Simulation summary

At the PET-OMat-S (machine-learned potential) level, FeSi-type RhSi shows a K<sub>0</sub> of 212 GPa.

At the PET-OMat-S+D3(BJ) (machine-learned potential) level, Y<sub>2</sub>ScInN<sub>4</sub> (yttrium scandium indium nitride) (Cccm, no. 66) shows a K<sub>0</sub> of 166 GPa.

According to PBEsol, Cd<sub>2</sub>SeTe (P-4m2, no. 115) has a K<sub>0</sub> of 46 GPa.

According to GFN1-xTB (tight binding), wurtzite SiGe has a K<sub>0</sub> of 76 GPa.

At the WC level, the Cu-Zn compound CuZn (Pm-3m, no. 221) (cell parameters taken from AuZn) shows a K<sub>0</sub> of 34 GPa. In experiments on unstrained CuZn (Pm-3m), the bulk modulus is 116.1 GPa (298 K, adiabatic, from single-crystal elastic constants, ultrasonic).

According to PET-OMat-S+D3(BJ) (machine-learned potential), Al<sub>2</sub>SeS (R3m, no. 160) has a K<sub>0</sub> of 31 GPa.

At the PET-OMat-S (machine-learned potential) level, GaIn2BSb4 (Pm) shows a K<sub>0</sub> of 45 GPa.

At the PBEsol level, trigonal InGaAl2O6 (No. 164) shows a K<sub>0</sub> of 197 GPa.

According to PBE, Li2CdSnGa2 (R3m) has a K<sub>0</sub> of 35 GPa.

At the SevenNet-l3i5 (machine-learned potential) level, the Re-Co-Ni-Al compound ReCoNiAl (P4mm, no. 99) shows a K<sub>0</sub> of 272 GPa.

According to PBEsol, rock-salt ZrN (Fm-3m, no. 225) has a K<sub>0</sub> of 271 GPa. Experiment gives it a bulk modulus of 216 GPa (single crystal, from measured single-crystal elastic constants).

At the PBE level, KLaSn<sub>2</sub>O<sub>6</sub> (potassium lanthanum tin oxide) (Fm-3m, no. 225) (remark: doubtful) shows a K<sub>0</sub> of 148 GPa.

According to GFN1-xTB (tight binding), AlB3P4 (P-43m) has a K<sub>0</sub> of 124 GPa.

According to MACE-MPA-0 (machine-learned potential), InSc<sub>5</sub>N<sub>6</sub> (indium scandium nitride) (P-3m1, no. 164) has a K<sub>0</sub> of 184 GPa.

At the MACE-MPA-0 (machine-learned potential) level, SnCd<sub>2</sub>Se<sub>2</sub>Te (Immm, no. 71) shows a K<sub>0</sub> of 46 GPa.

According to PET-OMat-S (machine-learned potential), TaHf<sub>2</sub>NbGe<sub>4</sub> (tantalum hafnium niobium germanide) (Pmmm, no. 47) has a K<sub>0</sub> of 131 GPa.

According to MACE-MPA-0 (machine-learned potential), CuZnCr<sub>4</sub>O<sub>8</sub> (copper zinc chromium oxide) (I-4m2, no. 119) (remark: doubtful) has a K<sub>0</sub> of 157 GPa.

At the PBE level, the Au-Ga-Al compound AuGaAl (F-43m, no. 216) shows a K<sub>0</sub> of 90 GPa.

At the MACE-MPA-0 (machine-learned potential) level, ZrTiCr<sub>2</sub>N<sub>4</sub> (zirconium titanium chromium nitride) (P2/m, no. 10) shows a K<sub>0</sub> of 222 GPa.

At the PBE+D3(BJ) level, Cs-I shows a K<sub>0</sub> of 2 GPa. Measurements on Cs (Im-3m) find a bulk modulus of 2 GPa (300 K).

At the PET-OMAD-S (machine-learned potential) level, PbSi<sub>4</sub>Ge<sub>5</sub> (I-4m2, no. 119) shows a K<sub>0</sub> of 67 GPa.

At the spline MEAM (force field) level, Si-III shows a K<sub>0</sub> of 213 GPa. In the lab, Si (Ia-3) shows a bulk modulus of 117 GPa (Si-III (bc8), pressure derivative fixed at 5, compression).

At the PBEsol level, Mg3ZnO4 (Pm-3m) shows a K<sub>0</sub> of 168 GPa.

According to MACE-MPA-0+D3(BJ) (machine-learned potential), TiPtS4 (P2/m) has a K<sub>0</sub> of 40 GPa.